| Formula | Space group | System | Method | Volume [Å³ per atom] | expt. |
|---|---|---|---|---|---|
| VNCl | No. 65 | under an applied pressure of 4 GPa | DFT-PBE | 13 | - |
| NbO$_2$ | No. 141 | (001) in-plane biaxial strain of -1% | DFT-PBE | 12 | unstrained NbO2 (I41/a): volume = 11.71 Å³/atom (diffraction) |